We ran PBEsol on Ru10TiTa [Imm2, no. 44] and found that its volume is 13.8 Å³/atom.
We ran HSE06 on YZrZn2 [P4/mmm] and found that its volume is 20.6 Å³/atom.
When ordered Ti1.5Zr1.5MoC4 [P3m1, no. 156] is calculated with HSE06, the calculated band gap is 0.00 eV.
We ran r2SCAN on ordered Cs0.25Rb0.25K0.5Br [P2/m, no. 10] (in the CsRbK2Cl4 lattice) and found that its lowest optical phonon at the zone centre (negative if imaginary) is 23.26 cm⁻¹, its mean electronic relative permittivity is 2.632 and its long-wavelength refractive index (mean over directions) is 1.623.
We ran PBEsol on Cu2CaGeS4 [I222, no. 23] and found that its volume is 20.0 Å³/atom.
When CuLaO [P4/nmm, no. 129] is calculated with HSE06, the lowest optical phonon at the zone centre (negative if imaginary) is -30.80 cm⁻¹.
We ran PBEsol+DMFT on AuRhS2 [R-3m] and found that its largest lasting moment of a d shell in the paramagnet is 0.000 μB and its largest instantaneous moment of a d shell is 1.163 μB.
When MgPb2SSe2 [Imm2, no. 44] is calculated with PBEsol, the hole mass (harmonic mean over directions) is 0.205 m_e.
We ran r2SCAN-L on Cu2GeTe3 [Imm2, no. 44] (uniaxial strain ∥ [001]: -1.5%) and found that its calculated band gap is 0.00 eV.
When Ba2HFBr2 [P-4m2, no. 115] is calculated with optB88-vdW, the bulk modulus is 40 GPa.
We ran PET-OMAD-S (machine-learned potential) on Pt2RhTa [P4/mmm, no. 123] (remark: without LO-TO splitting) and found that its highest zone-center phonon is 191 cm-1.
When Sc2ZnIn [P4/mmm] (+2.25% shear strain between [100] and [001]) is calculated with HSE06 (remark: without LO-TO splitting), the highest zone-center phonon is 227 cm-1.
We ran r2SCAN on GaIn2P2Sb [I-4m2, no. 119] and found that its electron effective mass is 0.05 m_e.
We ran PBEsol on ordered In0.8Al0.2P0.2As0.8 [Imm2, no. 44] (uniaxial strain ∥ [100]: +1%) and found that its volume is 26.6 Å³/atom.
We ran PBEsol on L12 MnPt3 [Pm-3m] (+2% biaxial strain in the (111) plane, other dimensions held) and found that its lowest optical phonon at the zone centre (negative if imaginary) is 111.2 cm⁻¹.
We ran r2SCAN on Ge2Sn5C [Amm2, no. 38] and found that its volume is 27.3 Å³/atom.
When InAg2Au2 [C2/m, no. 12] is calculated with HSE06, the calculated band gap is 0.00 eV.
When ordered Zn2AsI0.5Br0.5 [I-4, no. 82] (ε_biax = +0.8% in the (100) plane) is calculated with PBEsol, the volume is 25.6 Å³/atom.
We ran CAM-B3LYP on Ga4Sc2Ca4O13 [I-42m, no. 121] (remark: doubtful: it includes the strain energy of another functional's geometry) and found that its energy of mixing from Ca4Sc6O13 and Ca4Ga6O13 in the I-43m structure is 4.368 meV/atom.
We ran r2SCAN on ordered MgSe0.125S0.125Te0.75 [Pm, no. 6] (uniaxial strain ∥ [010]: -1%) and found that its volume is 31.1 Å³/atom.
We ran LDA on ordered K0.5Na0.5ZnP [P4mm, no. 99] and found that its volume is 19.7 Å³/atom.
We ran HSE06 on K4SiCN4 [C2/m, no. 12] and found that its formation energy is -0.24 eV/atom.
When Al2GaBN4 [I-4, no. 82] (ε_biax = -3% in the (001) plane) is calculated with LDA, the calculated band gap is 3.22 eV.
When cubic AlLiK2H6 is calculated with r2SCAN, the volume is 11.8 Å³/atom.
We ran r2SCAN on Li2GeSe2Te [Imm2, no. 44] (remark: without LO-TO splitting) and found that its highest zone-center phonon is 361 cm-1.
When Sc2In2YN5 [R-3m] is calculated with PBEsol, the lowest optical phonon at the zone centre (negative if imaginary) is 80.76 cm⁻¹.
When HP-Bi2O3 is calculated with OFR2, the volume is 15.5 Å³/atom. As measured, Bi2O3 (P-421c) has a volume of 16.91 Å³/atom (diffraction).
We ran HSEsol on Ru2TbB2 [I4/mmm, no. 139] (-1.5% [110] uniaxial strain, lateral dimensions fixed) and found that its density of states within about 0.2 eV of the Fermi level is 0.271 states/eV per atom, its spin polarisation near the Fermi level is 8.88 % and its largest spin moment on one atom is 6.053 μB.
We ran SOGGA on InIrS [Pmn2_1, no. 31] (remark: doubtful) and found that its static dielectric constant is 32.1.
We ran r2SCAN on CuSc6P2 [P-62m, no. 189] and found that its volume is 19.2 Å³/atom.
When MgIn2SnAs4 [I-42m] (+1.5% biaxial strain in the (001) plane) is calculated with HSE06, the calculated band gap is 0.69 eV.
When AlIrRuTa [Pmmm, no. 47] is calculated with vdW-DF-cx, the lowest optical phonon at the zone centre (negative if imaginary) is 83.66 cm⁻¹.